DFT results

VRu2Cd (Fm-3m), at 10 GPa / SCAN+rVV10 / volume 14.0 Å³ per atom
AgCu8 (I4/mmm) / r2SCAN / lattice constant a 2.644 Å / lattice constant c 31.21 Å / density 9.378 g/cm³ / mean distance to the nearest neighbour 2.515 Å / shortest distance from Ag to its first shell of neighbours 2.644 Å / longest distance from Ag to its first shell of neighbours 2.737 Å
C2HgN2 (I-42d), at 0.5 GPa / PET-OMAD-S+D3(BJ) (machine-learned potential) (remark: without LO-TO splitting) / highest zone-center phonon 2233 cm⁻¹; vs experiment: C2HgN2 (I-42d) at ambient pressure: highest zone-centre phonon = 2194 cm⁻¹ (infrared spectroscopy)
Mg2Cd3S4Te (R3m) / PBEsol / lowest optical phonon at the zone centre (negative if imaginary) 26.52 cm⁻¹
HfMoS3Te (P3m1), +0.8% biaxial strain in the (0001) plane / LDA / volume 20.3 Å³ per atom
Ba4N2HI (R-3m) / r2SCAN+D3(BJ)-ATM / electron effective mass 0.74 electron masses
NaLiPd3O4 (Imm2) / r2SCAN+rVV10 / hole mass (harmonic mean over directions) 0.680 m_e
YRhGe3 (I4mm) / HSE06 / formation energy -0.75 eV per atom
ordered Mg0.75Zn0.25O (Cmmm), +2% biaxial strain in the (001) plane / HSE06 / computed band gap 4.95 eV
CaAl2La (Fm-3m) / LDA (VWN) / density of states within about 0.2 eV of the Fermi level 0.750 states/eV per atom / mean Fermi velocity 4.270 10⁵ m/s
Ba3SiSe5 (I4/mcm) / MACE-MPA-0+D3(BJ) (machine-learned potential) / lowest optical phonon at the zone centre (negative if imaginary) 35.32 cm⁻¹
NiAs-type TiSe (P63/mmc), +1% biaxial strain in the (11-20) plane / PET-MAD-S 1.6 (machine-learned potential) (remark: without LO-TO splitting) / highest zone-center phonon 285 cm⁻¹
NiZnTe (F-43m) / MACE-MPA-0 (machine-learned potential) / shear modulus (Hill average) 26.41 GPa / Young's modulus (Hill average) 71.25 GPa / elastic constant C11 113.7 GPa / elastic constant C12 61.11 GPa / elastic constant C44 26.48 GPa / Poisson's ratio (Hill average) 0.349
Zn3SeTe2 (P-4m2) / AK13 / computed band gap 2.18 eV
HgSe (R3m) / Stillinger-Weber (force field) / volume 28.2 Å³ per atom; vs experiment: HgSe (F-43m): volume = 28.07 Å³/atom (diffraction)
Rb5NaH6 (P-62m) / r2SCAN / volume 24.3 Å³ per atom